Simulation summary

With r2SCANh, we obtain for scheelite-type CaMoO4 (I4_1/a) a heat of formation of -2.73 eV/atom. In the lab, it shows a formation enthalpy of -1544.6 kJ/mol (298 K). With r²SCAN, we obtain for Cs2S2 (Immm) a heat of formation of -1.13 eV/atom. Calculations on SrMgV(PO4)2 (P-1) with r2SCAN+U yield a heat of formation of -2.88 eV/atom. With r²SCAN, we obtain for Dy6IrSe5 (C2/m) a heat of formation of -1.90 eV/atom. With r²SCAN, we obtain for A15 Nb3Ge (Pm-3n) a heat of formation of -0.34 eV/atom. With r²SCAN, we obtain for CaLa4Si3O13 (P-3) a heat of formation of -3.57 eV/atom. With r²SCAN, we obtain for NdCdGa (P-62m) a heat of formation of -0.61 eV/atom. With r2SCAN+U, we obtain for Zn2Ga2Ti2O9 (C2/m) (no spin) a heat of formation of -2.40 eV/atom. Calculations on NaIn (Fd-3m) with r²SCAN yield a heat of formation of -0.25 eV/atom. Calculations on In6Si2O7 (P-3) with r²SCAN yield a heat of formation of -1.74 eV/atom. Calculations on LiTaTeO6 (R3) with r2SCAN+rVV10 yield a heat of formation of -2.14 eV/atom. With HSE, we obtain for Hf2TiO6 (P42/mnm) a heat of formation of -3.44 eV/atom. With r²SCAN, we obtain for Cs2Ti4O9 (C2/m) a heat of formation of -3.10 eV/atom. With r2SCAN0, we obtain for LiYF4 (I41/a) a heat of formation of -4.16 eV/atom. Calculations on hexagonal CePO4 with r2SCAN+rVV10 yield a heat of formation of -3.23 eV/atom. Experiment gives CePO4 (monazite, P21/c) a formation enthalpy of -1978 kJ/mol (298 K). Calculations on Zn5SeS4 (I-4) with r2SCANh yield a heat of formation of -1.00 eV/atom. With r²SCAN, we obtain for Li2SrSiSe4 (I-42m) a heat of formation of -1.39 eV/atom. With r²SCAN, we obtain for Pd3Pb (Pm-3m) a heat of formation of -0.32 eV/atom. Measurements on it find a formation enthalpy of -118 kJ/mol (give or take 0.032, by direct synthesis calorimetry). With r²SCAN, we obtain for NaMg4Ag5 (P4/mmm) a heat of formation of -0.15 eV/atom. With r2SCAN+U, we obtain for Ca2FeAlO5 (Ima2) a heat of formation of -2.92 eV/atom. Measurements on it find a formation enthalpy of -5066.8 kJ/mol for Ca4Al2Fe2O10 (298 K). Calculations on Pd2SnSe3 (P-3m1) with r²SCAN yield a heat of formation of -0.38 eV/atom. Calculations on PtSnS (Pca2_1) with r²SCAN yield a heat of formation of -0.66 eV/atom. With r²SCAN, we obtain for Cu2CdSiTeSe3 (Cm) a heat of formation of -0.40 eV/atom. With r2SCAN+rVV10, we obtain for α-AgSbS2 (C2/c) a heat of formation of -0.26 eV/atom. When AgSbS2 (phase not stated) is measured, the formation enthalpy is -103 kJ/mol (298 K, EMF). With HSEsol, we obtain for BiInTe (Pnma) a heat of formation of -0.29 eV/atom. Calculations on KGaTe (Imma) with r²SCAN yield a heat of formation of -0.71 eV/atom. Calculations on KNbS2 (P6_3/mmc) with r2SCAN+rVV10 yield a heat of formation of -1.42 eV/atom. With r2SCAN+U, we obtain for 9R-BaMnO3 a heat of formation of -2.54 eV/atom. Calculations on CaGa (Cmcm) with r2SCAN+rVV10 yield a heat of formation of -0.54 eV/atom. With r²SCAN, we obtain for NaPrZn7Al (Pmm2) a heat of formation of -0.19 eV/atom. With r²SCAN, we obtain for Y2SiTe (R-3m) a heat of formation of -1.30 eV/atom. With r2SCAN+rVV10, we obtain for BiSb3S6 (Pmn2_1) a heat of formation of -0.35 eV/atom.